Calculated properties

When ZrO2 (P21/c) is measured, a = 5.145, b = 5.208 Å (monoclinic (baddeleyite), on the paper's own axes). According to RPBE, monoclinic ZrO2 (P21/c) has a lattice constant a of 5.230 Å, a lattice constant b of 5.269 Å, a lattice constant c of 5.431 Å and a cell angle β of 99.73 degrees.

In the lab, NbAu2 (P6/mmm) shows a = 4.61, c = 2.72 Å (diffraction). At the revTPSS level, NbAu2 (P6/mmm, hexagonal) shows a lattice constant a of 4.623 Å and a lattice constant c of 2.735 Å.

Experimentally, Na3AlF6 (P21/c) has a refractive index of 1.35 (at 5000 nm) and a size of the birefringence of 0.001 (cryolite, single crystal, at 589 nm). At the revPBE+D3 level, monoclinic sodium aluminum hexafluoride (remark: of the electrons alone, at long wavelengths) shows a refractive index of 1.37 and a birefringence of 0.00132.

According to revPBE, Co3S4 (Fd-3m) has a spin moment of Co of 1.06 μB.

In experiments on BaZrO3 (Pm-3m), the band gap is 5.3 eV (cubic perovskite). At the G0W0@r2SCAN, plus r2SCAN's shift by spin-orbit coupling level, cubic perovskite barium zirconium oxide (at the r²SCAN equilibrium geometry) shows a calculated band gap of 5.13 eV.

When K2CrO4 (Pnma) is measured, the formation enthalpy is -1403.7 kJ/mol (298 K). According to PBE+U, K2CrO4 (Pnma) has a formation energy of -2.10 eV per atom.

At the r2SCAN+rVV10 level, PrNi5 (P6/mmm, hexagonal) (remark: 4f moments left out) shows a spin moment of Ni of 0.49 μB.

In experiments on KTaO3 (Pm-3m), the band gap is 3.5 eV (n-type). At the optB86b-vdW level, KTaO3 (Pm-3m) shows a calculated band gap of 2.17 eV.

Measurements on PbSe (Fm-3m) find a C44 of 16.42 GPa (rock salt, 195.8 K). At the RPBE level, rock-salt lead monoselenide (Fm-3m, cubic) shows an elastic constant C33 of 100 GPa, an elastic constant C44 of 17.1 GPa and an elastic constant C66 of 17.1 GPa.

According to hybrid DFT (HSE06), inverse spinel magnesium ferrite (Imma, orthorhombic) (remark: in the model cell's axes, which needn't be the real crystal's) has an elastic constant C11 of 316 GPa, an elastic constant C12 of 104 GPa, an elastic constant C13 of 139 GPa, an elastic constant C33 of 274 GPa, an elastic constant C44 of 104 GPa and an elastic constant C66 of 64.7 GPa.

At the optB88-vdW level, Cr5Ge3 (I4/mcm) (remark: in its own antiferromagnetic order) shows a net magnetic moment of 0.00 μB per atom.

In experiments on Ti5Si3 (P63/mcm), a = 7.49, c = 5.17 Å (D8_8). At the vdW-DF3-opt2 level, hexagonal pentatitanium trisilicide shows a lattice constant a of 7.434 Å and a lattice constant c of 5.092 Å.